Calculated properties

zinc-blende Si₀.₅Ge₀.₅, +2% uniaxial deformation along [111], cell otherwise fixed
functional: Tersoff (force field)
remark: without LO-TO splitting
highest optical phonon frequency at Γ: 438 cm-1
experiment: Si0.5Ge0.5 (diamond-type random alloy, Fd-3m): highest zone-centre phonon = 490 cm⁻¹ (film, 300 K, Raman scattering)

TaMo (space group Cmmm, orthorhombic), +2.25% biaxial strain in (100), no Poisson relaxation
functional: PET-OMat-S (machine-learned potential)
remark: without LO-TO splitting
highest optical phonon frequency at Γ: 181 cm-1

RbBiO₂ (space group R-3m, rhombohedral)
functional: PBE+D3(BJ)
remark: without LO-TO splitting
highest optical phonon frequency at Γ: 384 cm-1

CsBrF₆ (space group R-3, rhombohedral)
functional: SevenNet-l3i5 (machine-learned potential)
remark: without LO-TO splitting
highest optical phonon frequency at Γ: 535 cm-1
experiment: highest zone-centre phonon = 562 cm⁻¹ (powder, Raman)

CdSbScS4 (space group I-4)
functional: PET-OMAD-S (machine-learned potential)
remark: without LO-TO splitting
highest optical phonon frequency at Γ: 343 cm-1

InAl₂ (space group I4/mmm, tetragonal), under 12 GPa
functional: PET-OMAD-S (machine-learned potential)
remark: without LO-TO splitting
highest optical phonon frequency at Γ: 336 cm-1

K₂Ag₂SeTe (space group P4mm, tetragonal), -1% isotropic strain within the (001) plane
functional: PBEsol
remark: without LO-TO splitting
highest optical phonon frequency at Γ: 147 cm-1

AgBiO₂ (space group R-3m, rhombohedral), +1% isotropic strain within the (0001) plane
functional: PBE
remark: without LO-TO splitting
highest optical phonon frequency at Γ: 520 cm-1

wolframite-type ScTaO₄, -4.5% biaxial strain in (001), no Poisson relaxation
functional: PET-MAD-S 1.6+D3(BJ) (machine-learned potential)
remark: without LO-TO splitting
highest optical phonon frequency at Γ: 894 cm-1

CrB-type CaSi (space group Cmcm, orthorhombic)
functional: r2SCAN
remark: without LO-TO splitting
highest optical phonon frequency at Γ: 379 cm-1
experiment: CaSi (Cmcm): highest zone-centre phonon = 355.9 cm⁻¹ (film, micro-Raman at room temperature)

InSb
functional: r2SCAN
remark: without LO-TO splitting
highest optical phonon frequency at Γ: 175 cm-1
experiment: highest zone-centre phonon = 179.5 cm⁻¹ (300 K, THz-TDS and far-FTIR reflectivity)

L10 NiFe (space group P4/mmm)
functional: PBEsol
remark: without LO-TO splitting
highest optical phonon frequency at Γ: 300 cm-1

KAg₂SbS₄ (space group I-42m, tetragonal)
functional: PBE
remark: without LO-TO splitting
highest optical phonon frequency at Γ: 351 cm-1

1T-TiTe₂
functional: rev-vdW-DF2
remark: without LO-TO splitting
highest optical phonon frequency at Γ: 266 cm-1

GaTe, 2D slab, +3% in-plane biaxial strain
functional: PBEsol
remark: without LO-TO splitting
highest optical phonon frequency at Γ: 274 cm-1

TiSiO₄ (space group Cmmm, orthorhombic), -1.5% isotropic strain within the (001) plane
functional: LDA
remark: without LO-TO splitting
highest optical phonon frequency at Γ: 900 cm-1

ordered Cd₀.₈Hg₀.₂Se (space group R3m, rhombohedral)
functional: Stillinger-Weber (force field)
remark: without LO-TO splitting
highest optical phonon frequency at Γ: 258 cm-1

zinc-blende ZnS (space group F-43m), -1% biaxial strain in the (001) plane
functional: PBEsol
remark: without LO-TO splitting
highest optical phonon frequency at Γ: 288 cm-1
experiment: unstrained ZnS (F-43m): highest zone-centre phonon = 277 cm⁻¹ (Raman scattering at room temperature)

AuAg₂ (space group P-3m1, trigonal)
functional: EAM (force field)
remark: without LO-TO splitting
highest optical phonon frequency at Γ: 149 cm-1

TiN, at the lattice parameters of TiC
functional: PBE
remark: without LO-TO splitting
highest optical phonon frequency at Γ: 441 cm-1

Cu₄In₃Sn (space group Pmm2, orthorhombic)
functional: MACE-MPA-0 (machine-learned potential)
remark: without LO-TO splitting
highest optical phonon frequency at Γ: 175 cm-1

SrHgPI (space group Pmm2, orthorhombic), at the lattice parameters of SrHgPBr
functional: PBE
remark: without LO-TO splitting
highest optical phonon frequency at Γ: 333 cm-1

MgCd₂Te₃ (space group P3m1, trigonal), +2% biaxial strain in (0001), no Poisson relaxation
functional: PBEsol
remark: without LO-TO splitting
highest optical phonon frequency at Γ: 244 cm-1

CuSbBr₄ (space group P2/m, monoclinic)
functional: vdW-DF2
remark: without LO-TO splitting
highest optical phonon frequency at Γ: 177 cm-1